* NaCl-type GaN: r2SCAN+rVV10 mean atomic volume 9 Å³ per atom; vs experiment: GaN (P63mc): volume = 11.52 Å³/atom (diffraction)
* ScCuP2 (P4/nmm): r2SCAN+rVV10 crystallographic density Dx 4.76 g/cm^3, energy relative to competing phases 26 meV atom⁻¹, cohesive energy 4.77 eV/atom, density of states at the Fermi level 0.19 per eV per atom
* RbNbS₃ (Cmc2₁), gap: HSE06, wavelength: 589, thickness: 500: r2SCAN with independent particles and HSE06's gap, at long wavelengths independent-particle refractive index in the long-wavelength limit 2.61, long-wavelength birefringence in the independent-particle approximation 0.655
* NiPS₄ (P4₂/mcm): r²SCAN net magnetization 0.0 μB per atom
* CsAuS (Cmcm): r2SCAN, of the electrons alone, at long wavelengths optical birefringence 0.461
* NiPdTe (Pnma): r²SCAN crystallographic density Dx 9.74 g/cm^3, energy relative to competing phases 28 meV atom⁻¹, cohesive energy 3.91 eV/atom, density of states at the Fermi level 0.49 per eV per atom
* Na2HgI4 (P-4m2): HSE06 computed VBM–CBM gap 2.5 eV
* cubic SrF₂: r²SCAN mean atomic volume 16 Å³ per atom; vs experiment: volume = 16.26 Å³/atom (diffraction)
* MgPd₂Cu (I4/mmm): r²SCAN net magnetization 0.0 μB per atom
* KSiP (P63mc): r²SCAN net magnetization 0.0 μB per atom
* LiPtCu₂ (P4/mmm): r²SCAN electrical resistivity at 300 K 4 μΩ-cm
* MgRh₂Si (Fm3̄m): GGA-PBEsol net magnetization 0.0 μB per atom
* Ra₃Pd₂AgHg₃ (P6̄2m): GGA-PBEsol ωln 5.7 meV, clean-limit London penetration depth 68 nm, superconducting coherence length in the clean limit 1803 nm, product λ⟨ω²⟩ of EPC constant and mean square phonon frequency 20 meV²
* Pb₄Se₃Cl₂ (P3̄m1): r2SCAN+rVV10 enthalpy of formation -0.9 eV/atom
* marcasite-type OsP2 (Pnnm), temperature: 300: Boltzmann equation in r2SCAN isotropic average of the lattice thermal conductivity tensor at 300 K (Boltzmann transport, r2SCAN meta-GGA) 39.09 W/m·K
* Sr₆Si₂NH (I4/m): HSE06 computed VBM–CBM gap 1.0 eV
* Cs2Hg3Se4 (C222): r2SCAN+rVV10 CBM effective mass 0.18 mₑ
* LiYbBi (Pnma): HSE06 computed minimum vertical gap between the valence and conduction bands 0.40 eV
* MgMoTe2Cl2 (P3m1): r²SCAN CBM effective mass 0.89 mₑ
* LiMg₂In₃ (Pmma): GGA-PBEsol mean atomic volume 21 Å³ per atom
* K₂TiBr₆ (Fm3̄m): r2SCAN+rVV10 mean atomic volume 30 Å³ per atom
* hexagonal Na₃P (P6₃/mmc): r²SCAN (remark: without LO-TO splitting) top zone-centre optical mode 239 cm-1
* ScRh₃ (Pm3̄m): phonons alone in r2SCAN, at 300 K mean free path of conduction electrons at 300 K with the r2SCAN meta-GGA 6.6 nm
* BaBiO₂Cl (Cmcm): r2SCAN+rVV10 net magnetization 0.0 μB per atom